DFT results

AM05 run on Pb2HfNbO6 (P4/mmm) finished: computed band gap = 0.00 eV
r2SCAN+rVV10 run on SnZrS₂Te₂ (P6̄m2, #187) finished: density of states within about 0.2 eV of the Fermi level = 0.223 states/eV per atom
DFT (PBEsol) run on rock-salt SnSe (Fm-3m) finished: shear modulus (Hill average) = 33.00 GPa, Young's modulus (Hill average) = 82.91 GPa, elastic constant C44 = 19.13 GPa, transverse speed of sound in a polycrystal = 2.298 km/s, elastic Debye temperature = 255.7 K; vs lab value: SnSe (Pnma): shear modulus = 9.7 GPa (ultrasonic pulse echo), Young's modulus = 26.4 GPa (ultrasonic pulse echo), transverse speed of sound = 1250 m/s (ultrasonic pulse echo), Debye temperature = 189 K (polycrystal, calorimetric, T^3 term of the low-temperature heat capacity)
PW91 run on BiSb₃Te₆, nanosheet finished: ionization energy = 5.08 eV
DFT (PBEsol) run on MgS (P6₃mc, #186), biaxial ε∥ = +1%, (0001) plane finished: lattice constant a = 4.043 Å, lattice constant c = 25.79 Å, density = 2.051 g/cm³, mean distance to the nearest neighbour = 2.452 Å, shortest distance from Mg to its first shell of neighbours = 2.445 Å, longest distance from Mg to its first shell of neighbours = 2.460 Å; vs lab value: unstrained MgS (cubic, Fm-3m): density = 2.68 g/cm³ (theoretical density)
DFT (PBE) run on C15 YFe₂ (Fd3̄m, #227), biaxial ε∥ = -4.5%, (111) plane finished: net moment = 0.98 μB/atom; vs lab value: unstrained YFe2 (Fd-3m): saturation moment per atom = 0.97 μB
RPBE run on Li₃LaBi₂ (P3̄m1, #164) (remark: without LO-TO splitting) finished: top optical phonon = 333 cm-1
DFT (r2SCAN) run on Ba₂SrTi₃O₉ (Pmm2, #25), uniaxial strain ε = -0.5% along [100] finished: longest distance from Ba to its first shell of neighbours = 2.907 Å, mean transverse strain = 0.175 %
HSE06@PBE run on Bi₂S₃, nanosheet finished: computed band gap = 1.68 eV
PBE+U run on Mn₂Cr₂Ta₂O₉ (C2/c, #15) finished: largest spin moment on one atom = 4.620 μB
WC run on α-Ta2C (P-3m1), -2% biaxial strain in the (0001) plane finished: density of states within about 0.2 eV of the Fermi level = 0.221 states/eV per atom
DFT (PBE) run on K₂MgHfO₄ (C2/m, #12), uniaxial strain ε = +2% along [001] finished: energy relative to the unstrained cell = 2.383 meV/atom, uniaxial stress, positive in tension = 2.672 GPa
PET-OMat-S (machine-learned potential) run on LiCaAlAs2 (Pmmm) finished: energy of formation = -0.29 eV/atom
vdW-DF-C09 run on TiTaSi4 (Pm) finished: density of states within about 0.4 eV of the Fermi level = 0.394 states/eV per atom
LAK run on ScInN₂ (R3̄m, #166) finished: hole mass (harmonic mean over directions) = 0.448 m_e
MACE-MPA-0 (machine-learned potential) run on CdZn₆Se₂Te₅ (R3m, #160) finished: energy of formation = -0.53 eV/atom
HSEsol run on orthorhombic SiS2 (Ibam) finished: computed smallest direct gap = 4.124 eV
DFT (r2SCAN) run on Zn2SnGeO6 (C2/m) finished: shortest distance from Ge to its first shell of neighbours = 1.842 Å, longest distance from Ge to its first shell of neighbours = 1.976 Å
DFT (PBEsol) run on MoCo₂ (Fd3̄m, #227), biaxial ε∥ = +2.4%, (001) plane (remark: doubtful) finished: energy relative to the unstrained cell = 17.66 meV/atom
rSCAN run on LuTaS₂Se₂, nanosheet, ε_biax = -0.5% in plane finished: density of states within about 0.2 eV of the Fermi level = 0.106 states/eV per atom
TASK run on thiogallate-type CdAl₂S₄, under 2 GPa finished: computed smallest direct gap = 4.670 eV; vs lab value: CdAl2S4 (I-4): optical gap = 3.94 eV (assuming a direct transition, at 85 K, from optical transmittance and reflectance, on a single crystal)
RPBE run on spinel CdCr₂Se₄ (Fd3̄m, #227) finished: largest spin moment on one atom = 2.835 μB
PET-OMat-S (machine-learned potential) run on Ni₃Ru₂Al₃ (Pmm2, #25) finished: shear modulus (Hill average) = 60.48 GPa, Young's modulus (Hill average) = 163.6 GPa, Poisson's ratio (Hill average) = 0.352, longitudinal speed of sound in a polycrystal = 5.921 km/s, transverse speed of sound in a polycrystal = 2.830 km/s, elastic Debye temperature = 407.0 K
DFT (PBEsol) run on Cs2LiSbI6 (Fm-3m) finished: hole mass (harmonic mean over directions) = 0.876 m_e
DFT (PBEsol) run on SrGeCrNbO6 (F-43m) finished: largest spin moment on one atom = 2.505 μB
MACE-MPA-0 (machine-learned potential) run on MgCd3S4 (R3m), +2.4% uniaxial strain along [0001] finished: energy relative to the unstrained cell = 2.974 meV/atom, uniaxial stress, positive in tension = 1.592 GPa
DFT (LDA) run on Ti4V3N7 (C2/m) finished: energy of formation = -1.94 eV/atom
optB88-vdW run on Sn₃PbSe₂Te₂ (I4/mmm, #139), +3% biaxial strain in (001), no Poisson relaxation finished: energy relative to the unstrained cell = 20.07 meV/atom, mean in-plane stress, positive in tension = 3.074 GPa
HSE06@PBE run on BaPbZr2O6 (Pmm2) finished: computed band gap = 4.83 eV
MACE-MPA-0 (machine-learned potential) run on Ag3Co (Imm2) finished: bulk modulus = 101 GPa
DFT (PBEsol) run on Fe₂CoNiB₄ (Pm, #6), -1.5% biaxial strain in (100), no Poisson relaxation finished: mean distance to the nearest neighbour = 1.934 Å, shortest distance from Co to its first shell of neighbours = 2.059 Å, longest distance from Co to its first shell of neighbours = 2.123 Å
DFT (PBEsol) run on ThB₆ (Pm3̄m, #221), biaxial ε∥ = +1.6%, (001) plane finished: lowest optical phonon at the zone centre (negative if imaginary) = 163.6 cm⁻¹